Computed values

## Sc₅SbTe₄ (space group R3̄m)
r²SCAN results
width of the hyperbolic range of photon energy: 0.00 eV
chroma C*: 10
lightness L*: 59
redness a*: 9
yellowness b*: -3
least plasma energy over polarisations: 2.80 eV

## Li2SiSe3 (space group Cmc21), (100) surface
r2SCAN+D4 results
surface energy: 0.3 J/m2

## ReAlGe (space group I4mm)
r²SCAN results
electronic permittivity by r2SCAN: 18.95

## Th2Zn17-type Sm₂Fe₁₅Al₂
r²SCAN results
remark: 4f moments left out
net magnetic moment: 1.9 μB/atom

## Ti4CuO2 (space group Cmcm)
r2SCAN+DMFT at 600 K with no U on the anions, paramagnetic, from the conductivity under 0.5 eV results
plasma energy of the conductivity under 0.5 eV by DMFT: 3.70 eV

## Hf2ZrGe2 (space group P4/mbm), (310) surface
r²SCAN results
surface energy: 2.0 J/m2

## MgZn₃Se₄(110) (space group I4̄2m)
r2SCAN+rVV10 results
surface energy: 0.6 J/m2

## K₂SnAs₂S₆ (space group P3̄)
r2SCAN+rVV10 results
volume: 25 Å³/atom
observed: volume 25.59 Å³/atom (293 K, diffraction)

## rock-salt ScAs (space group Fm-3m)
r²SCAN results
shear modulus: 61 GPa
Young's modulus: 151 GPa

## inverse spinel NFO (space group Imma), gap: HSE06, wavelength: 589, thickness: 50
r2SCAN+U with independent particles and HSE06's gap, at 589 nm results
refractive index at 589 nm, if that lies below the direct gap: 2.39
birefringence at 589 nm, if that lies below the direct gap: 0.095

## ScMn6Ge6 (space group P6/mmm), transition: Néel
r²SCAN results
energy of disordered spins above the order: 151 meV per spin
share of their size that disordered spins keep: 108 %
change of pressure as the spins disorder: 3.6 GPa

## YMn₈Fe₄ (space group Cm)
r²SCAN results
volume: 14 Å³/atom

## Sc₃Cu₄Si₄ (space group Immm)
phonons alone in r2SCAN, at 300 K results
mean free path of electrons at 300 K in r2SCAN: 18.3 nm

## GaAl₄Sb₅ (space group I4̄), temperature: 300, mass of: Ga, mass: 27.0
Boltzmann equation in r2SCAN, with Ga's mass set to 27 results
share of the lattice thermal conductivity that is tunnelling between modes at 300 K by the Boltzmann equation in r2SCAN, with one element's mass changed: 0.29 %
share of the heat-carrying phonons' scattering that is by four-phonon collisions at 300 K by the Boltzmann equation in r2SCAN, with one element's mass changed: 21.6 %
free path beyond which half of the heat is carried at 300 K by the Boltzmann equation in r2SCAN, with one element's mass changed: 310.4 nm
lattice thermal conductivity along a at 300 K by the Boltzmann equation in r2SCAN, with one element's mass changed: 51.38 W/(m K)
lattice thermal conductivity along b at 300 K by the Boltzmann equation in r2SCAN, with one element's mass changed: 51.38 W/(m K)
lattice thermal conductivity along c at 300 K by the Boltzmann equation in r2SCAN, with one element's mass changed: 50.08 W/(m K)

## ZrPd2 (space group I4/mmm), (110) surface
r2SCAN+rVV10 results
surface energy: 1.8 J/m2

## Hf₂ZnAl₃ (space group R3̄m)
r²SCAN results
shear modulus: 107 GPa
Young's modulus: 250 GPa

## double perovskite Ba2MnWO6 (space group Fm-3m)
r2SCAN+U, at 300 K with vibrations results
volume at 300 K with vibrations by r2SCAN+U: 14.07 Å³ per atom

## LaNi₂In₂(113) (space group P4/nmm), nonmagnetic calculation
r²SCAN results
surface energy: 1.1 J/m2

## Cd₃BeS₄(010) (space group Pmn2₁)
r²SCAN results
surface energy: 0.4 J/m2

## MnSi₂O₆(110) (space group P4₂/mnm)
r2SCAN+U results
ionization energy: 7.7 eV

## CuHg2BS4 (space group I-4)
a thermal average over PBEsol's bands (fitted to HSE06's) results
electrons' conductivity mass on HSE06's bands: 0.188 mₑ

## LiNbO3-type ZnTiO3 (space group R3c)
the Bethe-Salpeter equation (on r2SCAN's bands) results
binding energy of the lowest singlet exciton by the Bethe-Salpeter equation: 0.604 eV
height of the lowest singlet exciton above the lowest triplet: 117.3 meV
best-polarised oscillator strength of the first bright exciton: 2.2 per nm³
total oscillator strength of the first bright exciton: 1.44 per nm³
separation of the lowest singlet from the first that isn't dark: 0.000 meV
height of the first bright exciton above the lowest singlet: 95 meV

## Fe₃Al₂Si₄(010) (space group Cmcm), nonmagnetic calculation
r²SCAN results
surface energy: 1.9 J/m2

## TiV₂C (space group Cmcm)
GGA-PBEsol results
formation energy: -0.4 eV/atom

## Ni2V4O9 (space group Cc)
r²SCAN results
bulk modulus: 219 GPa

## Ta3In (space group Pm-3n)
r2SCAN, for the best-conducting or the mean polarisation results
remark: above a zero of ε1 at 1.25 eV that is too damped to count
energy of the lowest plasmon for the best-conducting or the mean polarisation: 18.96 eV

## Pb2HfZrO6 (space group R3), (01-12) surface
r²SCAN results
remark: may be polar
surface energy: 1.1 J/m2

## La₃MgBi₅ (space group P6₃/mcm)
r²SCAN results
width of the hyperbolic range of photon energy: 0.00 eV
chroma C*: 0.0
lightness L*: 76.2
redness a*: 0.00
yellowness b*: 0.0
least plasma energy over polarisations: 2.41 eV

## CaCuV2O7 (space group P2/c)
r2SCAN+U results
remark: the magnetic order is undecided
net magnetic moment: 0.0 μB/atom

## Zn₄TeSe₃ (space group P4̄3m)
r2SCAN+rVV10 results
bulk modulus: 63 GPa

## Sc₃In₅ (space group Cmmm)
r²SCAN results
formation energy: -0.5 eV/atom

## CaLu₂O₄ (space group Pnma)
DD-RSH-CAM with spin-orbit coupling results
calculated excess of the least direct gap over the band gap by DD-RSH-CAM: 0.00 eV